BaPbF6 (R-3m): calculated and measured properties

Lattice constant c
- calculated, HSE06 hybrid DFT: 7.65 Å
- calculated, r2SCAN meta-GGA: 7.589 Å
- calculated, GGA-PBEsol: 7.576 Å
- lab: 7.53 Å (diffraction)

Volume
- calculated, HSE06 hybrid DFT: 16.18 Å³/atom
- calculated, r2SCAN meta-GGA: 15.85 Å³/atom
- calculated, r2SCAN+SOC: 15.84 Å³/atom
- calculated, GGA-PBE: 16.73 Å³/atom
- calculated, TM: 15.62 Å³/atom
- calculated, GGA-PBEsol: 15.73 Å³/atom
- calculated, PBE0: 16.15 Å³/atom
- calculated, MACE-MPA-0 (machine-learned potential): 16.99 Å³/atom
- calculated, r2SCAN0: 15.59 Å³/atom
- calculated, WC: 15.82 Å³/atom
- calculated, PET-MAD-S 1.6 (machine-learned potential): 15.94 Å³/atom
- calculated, r2SCAN+rVV10: 15.52 Å³/atom
- calculated, DFT-LDA: 14.79 Å³/atom
- calculated, SevenNet-0 (machine-learned potential): 16.67 Å³/atom
- lab: 15.08 Å³/atom (diffraction)

Lattice constant a
- calculated, HSE06 hybrid DFT: 7.654 Å
- calculated, GGA-PBEsol: 7.61 Å
- calculated, r2SCAN meta-GGA: 7.609 Å
- lab: 7.45 Å (diffraction)